Computed values

triclinic InPS3Se (space group #1) (ε_[001] = +1.5%, uniaxial) was studied in GW (G₀W₀@HSE06), where its calculated energy band gap equals 3.73 eV.

hexagonal CuPt2 (space group #194) was studied in TPSS, where its calculated energy band gap equals 0.00 eV.

As measured, Al0.75Ga0.25N (alloy, wurtzite, P63mc) has a band gap of 5.25 eV (film, 300 K, deep-UV photoluminescence). cubic Al3GaN4 (space group #215) ((001) biaxial strain, ε = -0.75%) was studied in RS-DDH, where its calculated energy band gap equals 5.00 eV.

tetragonal Au2Ir (space group #139) was studied in DFT (r2SCAN), where its calculated energy band gap equals 0.00 eV.

GdVO4 (space group P4/nbm) was studied in hybrid DFT (HSE06), where its calculated energy band gap equals 3.84 eV.

In experiments on unstrained BeO (P63mc), the band gap is 10.6 eV. zinc blende beryllium monoxide ((110) biaxial strain, ε = +2%) was studied in hybrid DFT (HSE06), where its calculated energy band gap equals 8.49 eV.

monoclinic S4SbY (space group #10) was studied in mTASK, where its calculated energy band gap equals 0.74 eV.

Within hybrid DFT (HSE06), tetragonal BaFLaS2 (space group #129) ((100) biaxial strain, ε = -1%) is found to have a calculated energy band gap of 1.25 eV.

orthorhombic Hg3Se4Zn (space group #38) (at 2 GPa) was studied in vdW-DF3-opt2, where its calculated energy band gap equals 0.00 eV.

orthorhombic Ir3Mg (space group #44) (biaxially strained by -2.25% in the (001) plane, cell otherwise fixed) was studied in DFT-LDA, where its calculated energy band gap equals 0.00 eV.

Experiment gives CuGaS2 (I-42d) a band gap of 2.44 eV (chalcopyrite). Within GW (G₀W₀@r²SCAN), chalcopyrite copper thiogallate (space group #122) is found to have a calculated energy band gap of 1.67 eV.

NaZn2AlO4 (space group I-42m) was studied in DFT-LDA, where its calculated energy band gap equals 2.18 eV.

Within OFR2, KRbCdFCl3 (space group Imm2) is found to have a calculated energy band gap of 3.67 eV.

Co2HfGa (space group P4/mmm) (-1.5% biaxial strain in the (001) plane) was studied in hybrid DFT (HSE06), where its calculated energy band gap equals 0.00 eV.

Within HISS, orthorhombic Br2F2KRb (space group #63) is found to have a calculated energy band gap of 4.07 eV.

Within hybrid DFT (HSE06), In2Ga2PAs3 (space group R3m) (at 2 GPa) is found to have a calculated energy band gap of 0.73 eV.

monoclinic BrC3N (space group #11) (cell parameters taken from C3ClN) was studied in HSE06+D3, where its calculated energy band gap equals 4.67 eV.

Experimentally, unstrained LaScO3 (Pnma) has a band gap of 6.0 eV (onset of optical conductivity). Within RS-DDH, perovskite lanthanum scandium oxide ((001) biaxial strain, ε = +0.8%) is found to have a calculated energy band gap of 6.31 eV.

monoclinic AcLaRb2Se4 (space group #10) (cell parameters taken from K2AcLaSe4) was studied in DFT (r2SCAN), where its calculated energy band gap equals 2.70 eV.

Within DFT (r2SCAN), rhombohedral Ni3SiZn3 (space group #166) (cell parameters taken from Ni3Zn3Ga) is found to have a calculated energy band gap of 0.00 eV.

Measurements on Se (R-3) find a band gap of 1.9 eV (rhombohedral (Se6 rings)). Within HSE06+D3(BJ), rhombohedral elemental selenium (Se) (space group #148) is found to have a calculated energy band gap of 1.96 eV.

tetragonal BrFRb (space group #139) (cell parameters taken from RbIF) was studied in MS-PBEl, where its calculated energy band gap equals 2.71 eV.

Within hybrid DFT (HSE06), cubic AgAlInLa (space group #216) (cell parameters taken from LaAgZnIn) is found to have a calculated energy band gap of 0.00 eV.

Within hybrid DFT (HSE06), tetragonal CdMgSSe (space group #123) is found to have a calculated energy band gap of 0.54 eV.

Within CAM-B3LYP, trigonal O6PbRuTe (space group #149) (at 5 GPa) is found to have a calculated energy band gap of 5.10 eV.

Within hybrid DFT (HSE06), tetragonal AgCsHgSe2 (space group #119) is found to have a calculated energy band gap of 1.05 eV.

trigonal As2GaIn3P2 (space group #156) was studied in hybrid DFT (HSE06), where its calculated energy band gap equals 0.74 eV.

Within MS2, trigonal C5MoSi3Ti (space group #156) is found to have a calculated energy band gap of 0.00 eV.

monoclinic Ca2GeSnTe4 (space group #10) was studied in B3LYP, where its calculated energy band gap equals 2.07 eV.

Within DSH, orthorhombic AlGaN2 (space group #26) is found to have a calculated energy band gap of 4.95 eV.

rhombohedral As2Ga5N2Sb (space group #160) ((0001) biaxial strain, ε = +1%) was studied in optB88-vdW, where its calculated energy band gap equals 0.00 eV.

Within PBEsol+D3, trigonal Cl3Li6N (space group #164) is found to have a calculated energy band gap of 2.08 eV.